Simulation summary

- BP [R-3m]: GW (G0W0 from PBEsol) calculated minimum vertical band gap 3.149 eV; vs measured: BP (F-43m): smallest direct gap 4.25 eV (film, photo- and electroreflectance)
- TlCdSbCl6 [P312]: LDA ΔHf -1.10 eV/atom
- Mo1 Rh2 W1 [Cmmm]: PBEsol ΔHf -0.20 eV/atom
- Zn2ScPd3 [P4/mmm]: PET-OMAD-S (machine-learned potential) lowest q = 0 optical phonon frequency ν_opt (minus sign if imaginary) 87.42 1/cm
- Co1 Si1 Ti1 [P6̄2m]: PET-MAD-S 1.6 (machine-learned potential) (remark: without LO-TO splitting) highest phonon wavenumber at q = 0 (without LO–TO splitting) 440 1/cm
- Be1 Cu2 S3 Se1 Sn1 [P1]: SevenNet-0 (machine-learned potential) ΔHf -0.50 eV/atom
- Al1 Ga1 N2 [R3m], -1% biaxial strain in the (10-10) plane: r2SCAN (remark: without LO-TO splitting) highest phonon wavenumber at q = 0 (without LO–TO splitting) 817 1/cm
- Ba1 Cu1 Ir2 [R3m], -2.4% biaxial strain in the (0001) plane: r2SCAN (remark: without LO-TO splitting) highest phonon wavenumber at q = 0 (without LO–TO splitting) 238 1/cm